First-principles data

Task: estimate the SevenNet-l3i5+D3(BJ) (machine-learned potential) result for NiSi3P4 (I-42m, no. 121) (+1.5% biaxial strain in the (110) plane).
Answer: average volume per atom 17.3 Å3/atom
In the lab, unstrained NiSi3P4 (I-42m) shows a volume of 17.22 Å³/atom (diffraction).

Q: What does PET-OMat-S (machine-learned potential) give for BiScO3 (R3c) (at 2.5 GPa)?
A: The average volume per atom is 13.7 Å3/atom.
When BiScO3 (C2) at ambient pressure is measured, the volume is 13.73 Å³/atom (diffraction).

Q: What does GFN1-xTB (tight binding) give for SiGe (Imm2, no. 44)?
A: The average volume per atom is 23.1 Å3/atom.

Task: estimate the SevenNet-l3i5+D3(BJ) (machine-learned potential) result for SrAl6HfO12 (C2, no. 5).
Answer: average volume per atom 11.9 Å3/atom

Task: estimate the DFT-PBEsol result for dibasic sodium phosphate (P21, no. 4).
Answer: average volume per atom 11.4 Å3/atom

Task: estimate the SevenNet-0 (machine-learned potential) result for α-quartz GeO2 (P3221).
Answer: average volume per atom 14.3 Å3/atom
When it is measured, the volume is 13.53 Å³/atom (diffraction).

Q: What does DFT-PBEsol give for smithsonite (ZnCO3) (R-3c)?
A: The average volume per atom is 9.3 Å3/atom.
As measured, it has a volume of 9.39 Å³/atom (diffraction).

Q: What does DFT-r2SCAN give for hexagonal close-packed yttrium (+0.75% uniaxial strain along [11-20])?
A: The average volume per atom is 33.7 Å3/atom.
In the lab, unstrained Y (P63/mmc) shows a volume of 33.18 Å³/atom (diffraction).

Q: What does SevenNet-l3i5 (machine-learned potential) give for MnN2O6 (Pa-3)?
A: The average volume per atom is 13.3 Å3/atom.
Measurements on it find a volume of 11.85 Å³/atom (diffraction).

Q: What does DFT-PBE give for Mn3Si (Pm-3m)?
A: The average volume per atom is 11.6 Å3/atom.
In experiments on Mn3Si (Fm-3m), the volume is 11.71 Å³/atom (diffraction).

Q: What does PET-OMat-S+D3(BJ) (machine-learned potential) give for Sb3Al3PAs5 (P3m1, no. 156)?
A: The average volume per atom is 26.9 Å3/atom.

Q: What does PET-OMAD-S (machine-learned potential) give for Sn3GeO8 (Cmmm, no. 65) (-1% uniaxial strain along [010])?
A: The average volume per atom is 11.4 Å3/atom.